DFT results

| Formula | Symmetry | System | measured | Functional | Remark | Result |
|---|---|---|---|---|---|---|
| NaCl-type SrO | - | - | highest zone-centre phonon = 227 cm⁻¹ (infrared dielectric response) | DFT-PBEsol | without LO-TO splitting | highest phonon wavenumber at q = 0 (without LO–TO splitting) 206 1/cm |
| AgCuHgI4 | P222 | +2% biaxial strain in the (001) plane | - | HSEsol | - | computed E<sub>g</sub> (direct) 1.517 eV |
| Hg<sub>2</sub>SSe | #166 | - | - | DFT-PBE | - | DOS within ~0.2 eV of E<sub>F</sub> 0.510 states/eV per atom; ⟨v<sub>F</sub>⟩ 4.965 10⁵ m/s |
| zinc-blende CdO | - | - | CdO (Fm-3m): volume = 12.95 Å³/atom (diffraction) | PET-OMat-S (machine-learned potential) | - | average volume per atom 17.1 Å³/atom |
| TaNbCo<sub>6</sub> | #123 | strained +1.5% in shear between [110] and [001] | - | DFT-PBE | - | avg. NN distance r<sub>NN</sub> 2.553 Å; minimum distance from Co to its nearest neighbors 2.552 Å; largest Co–ligand distance in the first coordination shell 2.583 Å |
| In<sub>5</sub>Ga<sub>3</sub>P<sub>3</sub>Sb<sub>5</sub> | #6 | under biaxial strain of +2.4% in the (100) plane | - | DFT (r2SCAN) | - | length of lattice vector a 7.412 Å; lattice parameter b 4.449 Å; lattice parameter c 14.79 Å; density 5.153 g/cm³; avg. NN distance r<sub>NN</sub> 2.600 Å; minimum distance from In to its nearest neighbors 2.610 Å |
| NaGa4 | I4/mmm | -2.4% biaxial strain in the (001) plane | - | PBE+D3(BJ) | - | DOS within ~0.2 eV of E<sub>F</sub> 0.192 states/eV per atom; strain energy 8.087 meV per atom; average in-plane stress (σ<sub>xx</sub> + σ<sub>yy</sub>)/2 (tensile > 0) -2.735 GPa |
| HfSeS | #164 | under biaxial strain of -3% in the (0001) plane | - | PBE+D3(BJ) | - | length of lattice vector a 3.547 Å; lattice parameter c 23.96 Å; density 7.365 g/cm³; avg. NN distance r<sub>NN</sub> 2.580 Å; minimum distance from S to its nearest neighbors 2.524 Å; largest S–ligand distance in the first coordination shell 2.527 Å |